Simulation summary

In3NAsSb [P3m1, trigonal] was studied in PBE, where its calculated band gap equals 0.00 eV.
Experimentally, WC (P-6m2) has a band gap of 0 eV (a metal, no gap). WC (tungsten carbide) [P63mc, hexagonal] was studied in WC, where its calculated band gap equals 0.00 eV.
Within PBE+U, Ag3NiF6 (silver nickel fluoride) [Fm-3m, cubic] is found to have a lattice constant a of 8.339 Å.
A 2D form of MoSSe was studied in r²SCAN, where its lattice constant a equals 3.250 Å, its mean distance to the nearest neighbour equals 2.451 Å and its height between the outermost atoms equals 3.206 Å.
Within PBEsol, akimotoite (MgSiO3) (remark: doubtful) is found to have a hole mass (harmonic mean over directions) of 2.267 m_e.
Within PBEsol, PbSi3CGe3 [R3m, rhombohedral] (at 6 GPa) is found to have a volume of 18.8 Å³ per atom.
MnCoSi [P63/mmc] was studied in LDA, where its calculated band gap equals 0.00 eV.
Within PBEsol, Fe2IrPtNi4 intermetallic [Pmm2, orthorhombic] is found to have a volume of 11.8 Å³ per atom.
Experiment gives Y2O3 (Ia-3) at ambient pressure a volume of 14.89 Å³/atom (diffraction). cubic Y2O3 [Ia-3] (at 4 GPa) was studied in SevenNet-0 (machine-learned potential), where its volume equals 14.9 Å³ per atom.
Within GFN1-xTB (tight binding), ordered AlP0.5As0.5 [R3m, rhombohedral] is found to have a shear modulus (Hill average) of 33.58 GPa, a Young's modulus (Hill average) of 86.63 GPa, an elastic constant C11 of 121.9 GPa, an elastic constant C12 of 47.33 GPa, an elastic constant C13 of 38.14 GPa and an elastic constant C33 of 127.7 GPa.
Janus SnSSe [P3m1, trigonal] (uniaxial strain ∥ [11-20]: +3.6%) was studied in PET-MAD-S 1.6+D3(BJ) (machine-learned potential), where its volume equals 24.7 Å³ per atom.
Li4NiPdAs4 [C2/m] (+1% biaxial strain in the (001) plane, other dimensions held) was studied in PBEsol, where its calculated band gap equals 0.00 eV.